Calculated properties

formula	symmetry	system	experiment	functional	remark	net magnetic moment μ [Bohr magnetons per atom]
spinel MgV2O4	Fd-3m	+3% biaxial strain in the (001) plane, other dimensions held	-	HSE06	not the ground state	0.57
TiCu	Pmma, No. 51	-	-	HSE06	-	0.59
W3Co	Pm-3n	-	-	r²SCAN	-	0.55
LaTi2SnC	P4/mmm	-	-	SCAN+rVV10	-	0.47
VPdSi	P63/mmc	-	-	r²SCAN	-	0.76
ScTiFe4	F-43m, No. 216	-	-	r²SCAN+rVV10	doubtful	1.13
Mg2CdNd	Fm-3m	-	-	HSE12	doubtful: the run may have ended in a false, metastable or unconverged electronic or spin state	1.02
CrC	Fm-3m, No. 225	biaxially strained by -1.6% in the (110) plane	-	SOGGA	-	0.12
Mn2W	C2/m, No. 12	-	-	AM05	-	0.77
AlB2-type CrB2	-	strained +2.25% in shear between [1-100] and [11-20]	-	MS-B86bl	-	0.64
Ba2LaRuO6	R-3, No. 148	biaxially strained by +1.5% in the (0001) plane	-	r²SCAN	not the ground state	0.30
FeCuZn6	P4/mmm	-	-	PBEsol	not the ground state	0.21
LaMn2Si2	I4/mmm, No. 139	-	net moment = 0.688 μB/atom (give or take 0.08, the ferromagnetic component of a canted order, at 3 K, by neutron diffraction, on a powder)	TM	-	0.75
Ba2TiMnSe6	P-3m1, No. 164	(0001)-plane biaxial strain: +2.25%, cell clamped out of plane	-	SCAN	not the ground state	0.30
Co2NiMgN	P4/mmm, No. 123	-	-	PBEsol	-	0.23
CrAg3S4	P-43m, No. 215	constrained to the CrAg3Se4 lattice	-	TASK	-	0.14
BaSrRhNiO6	F-43m, No. 216	-	-	HSE06	-	0.50
FeC2N2SeS	Cm, No. 8	-	-	vdW-DF2	not the ground state; doubtful: the cell isn't fully relaxed	0.57
MnFeNi4Cu2N2	I4/mmm, No. 139	-	-	optB86b-vdW	not the ground state	0.67
ZrCoNiSi2	I-4m2, No. 119	uniaxial [001] strain of +2%	-	LDA	-	0.04
K2TiH5	P4/mmm, No. 123	-	-	HISS	-	0.00
CrPb2	P6422, No. 181	-	-	LDA	-	1.36
Ba2RuZnO6	Fm-3m, No. 225	uniaxial [111] strain of -1%	-	r²SCAN	not the ground state	0.20
SrHfCoAs2	I-4m2, No. 119	-	-	HISS	-	0.29
A15 V3Al	-	-	-	HSE06	-	0.53
WRuCoNi	Pmmm, No. 47	-	-	LDA	-	0.13
NiCN2	P-6m2, No. 187	-	-	PBEsol	-	0.00
Heusler MnNi2Al	-	-	-	HSE06	-	1.48
CoIr5	P4/mmm, No. 123	-	-	LDA	-	0.22
MnInGaTe4	I-4, No. 82	-	-	r²SCAN	not the ground state	0.71
MnPd2PtO6	Cmmm, No. 65	biaxially strained by +1.5% in the (001) plane	-	LDA+U	-	0.45
VSnS2Se2	P-3m1	-	-	HSEsol	-	0.17